MACE-MPA-0 (machine-learned potential) run on KLiIrCl6 (No. 149) finished: Voigt–Reuss–Hill shear modulus = 5.97 GPa, Hill-averaged Young's modulus = 15.56 GPa, C11 = 25.64 GPa, C12 = 12.29 GPa, C13 = 6.69 GPa, C33 = 18.68 GPa
MACE-MPA-0 (machine-learned potential) run on As2Ir2O7 (Fd-3m) finished: Voigt–Reuss–Hill shear modulus = 75.68 GPa, Hill-averaged Young's modulus = 198.2 GPa, C11 = 280.3 GPa, C12 = 119.8 GPa, C44 = 72.78 GPa, ν_VRH = 0.309
GGA-PBEsol run on CuMnO2 (No. 2) finished: Voigt–Reuss–Hill shear modulus = 40.35 GPa, Hill-averaged Young's modulus = 109.2 GPa, largest atomic spin magnetic moment = 3.474 μ_B, ν_VRH = 0.353, longitudinal wave velocity of the polycrystalline aggregate = 5.628 km/s, polycrystalline transverse sound velocity = 2.685 km/s [experiment: ordered moment 3.03 μB (triclinic low-temperature crednerite (C-1 setting), for Mn, 4 K, neutron powder diffraction)]
PET-OMat-S (machine-learned potential) run on Zr5Tl (P-62m) finished: Voigt–Reuss–Hill shear modulus = 42.70 GPa, Hill-averaged Young's modulus = 110.5 GPa, energy relative to the Cmmm phase = 47.58 meV per atom, ν_VRH = 0.294, longitudinal wave velocity of the polycrystalline aggregate = 4.302 km/s, polycrystalline transverse sound velocity = 2.325 km/s